Simulation summary

Formula & Space group & System & Theory & Remark & Result & measured \\
\hline
Ru2Rh3Co5 & P3m1 & - & optB86b-vdW & - & density of states N(E) averaged over approximately E$_F$ ± 0.4 eV 1.254 states/eV per atom; spin polarisation near the Fermi level -11.31 %; maximum site-projected spin moment 1.733 μB & - \\
Rh$_5$W & #38 & neutral vacancy on the Rh sublattice (site 5 of 5), W-rich limit, 36-atom supercell & r2SCAN+SOC & doubtful: it includes the strain energy of another functional's geometry & formation enthalpy 2.10 eV & - \\
ZrNi8Zn3 & P3m1 & neutral Zr-on-Ni antisite (site 2 of 4), 36-atom cell & r2SCAN & - & average outward breathing displacement of the defect's nearest neighbours 0.079 Å; largest displacement magnitude among host-lattice atoms 0.154 Å & - \\
CuAu-type NiPt & - & Zn incorporated on the Pt sublattice, 1 of 16 replaced & r2SCAN & doubtful & substitutional energy -0.44 eV & - \\
Br$_6$CaSn$_2$ & #12 & 2D form, 2 layers thick & rVV10 & doubtful & harmonic average of the effective mass of holes over crystal directions 1.823 m_0 & - \\
AuCl2 & Cmce & - & LDA & - & density of states N(E) averaged over approximately E$_F$ ± 0.4 eV 0.538 states/eV per atom & - \\
Ta3MoC2 & P3m1 & B substituting for C (next to 3 Mo and 3 Ta), 1 in 8 & PBEsol & - & density of states N(E) averaged over approximately E$_F$ ± 0.4 eV 0.330 states/eV per atom & - \\
ScNb8 & I4/mmm & - & PET-OMAD-S (machine-learned potential) & - & mean atomic volume 18.0 Å³/atom & - \\
ZrS$_2$ (zirconium disulfide) & - & N incorporated on the S sublattice in a sheet, 1 of 24 replaced & r2SCAN+rVV10 & doubtful & E$_{vac}$ − E$_F$ 7.08 eV & - \\
AlCoY$_2$(110) surface & #123 & 7.2 Å thick & WC & doubtful: it includes the strain energy of another functional's geometry & surface energy 1.52 J/m² & - \\
Ag$_5$Na$_7$O$_{16}$Sb$_4$ & #3 & - & HSE06 & - & m$_e$* 0.42 m_0 & - \\
LaPSe & #62 & neutral vacancy on the P sublattice, calculated in a cell of 24 atoms & r2SCAN+D3(BJ) & - & total spin moment per cell 1 μB; maximum site-projected spin moment 0.129 μB & - \\
GeIrY & #62 & - & HSE06 & - & computed energy gap 0.00 eV & - \\
CeHg$_3$(0001) surface & #194 & 7.4 Å thick & PBEsol & - & density of states N(E) averaged over approximately E$_F$ ± 0.2 eV 2.840 states/eV per atom; spin polarisation near the Fermi level 70.10 %; maximum site-projected spin moment 1.033 μB & - \\
Mo$_2$S$_3$Te & #26 & - & DD-RSH-CAM & - & computed widest band gap in the vicinity of the Fermi level 1.204 eV; computed energy separation between the highest filled and lowest empty states 1.204 eV & - \\
spinel CdIn2O4 & Fd-3m & - & GW (G0W0 from HSE06) & - & computed widest band gap in the vicinity of the Fermi level 2.823 eV; computed energy separation between the highest filled and lowest empty states 2.823 eV & - \\
AlTi$_5$Zn$_2$ & #139 & vanadium incorporated on the Ti sublattice (next to 4 Al and 8 Ti), 1 of 20 replaced & LDA & doubtful: it includes the strain energy of another functional's geometry & substitutional energy 0.33 eV & - \\
Ag$_2$GeMgS$_4$(100) surface & #82 & 8.5 Å thick & r2SCAN+rVV10 & - & ionization potential 6.23 eV & - \\
HfN$_6$NbTi$_4$ & #6 & neutral interstitial B atom, calculated in a cell of 24 atoms & HISS & - & density of states N(E) averaged over approximately E$_F$ ± 0.4 eV 0.302 states/eV per atom & - \\
CoFeNi$_2$Pt$_4$ & #139 & - & r2SCAN & - & density of states N(E) averaged over approximately E$_F$ ± 0.2 eV 0.872 states/eV per atom; spin polarisation near the Fermi level -57.44 %; maximum site-projected spin moment 3.341 μB & - \\
SnAs (tin arsenide) & #107 & (100) face, 9.9 Å thick & WC & doubtful: it includes the strain energy of another functional's geometry & surface energy 0.64 J/m² & - \\
spinel zinc gallate & - & Re incorporated on the Ga sublattice, doped with 25% rhenium & mBEEF & - & total spin moment per cell 2.083 μB; maximum site-projected spin moment 1.777 μB & - \\
RhTa & #129 & neutral vacancy on the Rh sublattice, calculated in a cell of 32 atoms & r2SCAN & - & average outward breathing displacement of the defect's nearest neighbours -0.028 Å; largest displacement magnitude among host-lattice atoms 0.053 Å & - \\
MnO$_8$Sb$_2$V(010) surface & #65 & 9.8 Å thick & r2SCAN & - & computed energy gap 0.00 eV & - \\
InGeTe & R-3m & Sn substituting for In, 1 in 8 & HSE06+D3(BJ) & - & substitutional energy 1.08 eV & - \\
HfTi3Si2C6 & P3m1 & neutral C vacancy (site 4 of 6), 48-atom cell & HSE12s & doubtful: the moment doesn't fit the electron count, so bands are partly filled on this k-mesh & computed widest band gap in the vicinity of the Fermi level 0.539 eV; computed energy separation between the highest filled and lowest empty states 0.000 eV; total spin moment per cell 1.5 μB; maximum site-projected spin moment 0.240 μB & - \\
Cl$_4$In$_2$RbTl & #10 & Na incorporated on the Rb sublattice, 1 of 4 replaced & r2SCAN & doubtful: the cells may differ in a second way, such as a distortion that only some of them made, so their differences needn't come from the stated change & substitutional energy 0.17 eV & - \\
BrClGe$_2$O$_2$Zn & #2 & - & GAM & doubtful: it includes the strain energy of another functional's geometry & formation energy per atom -0.98 eV atom⁻¹ & - \\
Al$_8$GaInP$_8$Sb$_2$ & #5 & - & HSE06 & - & computed energy gap 1.06 eV & - \\
GaGeRu$_6$ & #187 & - & LAK & - & computed energy gap 0.00 eV & - \\
GaZn$_2$ & #139 & neutral vacancy on the Zn sublattice, Ga-rich limit, 27-atom supercell & PBEsol & - & formation enthalpy 0.31 eV & - \\
thortveitite (scandium disilicate) & - & - & PBEsol & - & isotropic shear modulus μ (Hill approximation) 72.49 GPa; Young's modulus (Voigt–Reuss–Hill average) 190.0 GPa; Poisson's ratio (Hill) 0.311; polycrystalline P-wave velocity 8.828 km s⁻¹; polycrystalline shear wave velocity 4.626 km s⁻¹; Debye temperature (elastic) 682.5 K & Young's modulus = 229 GPa (beta (type C), ceramic, 300 K, nanoindentation) \\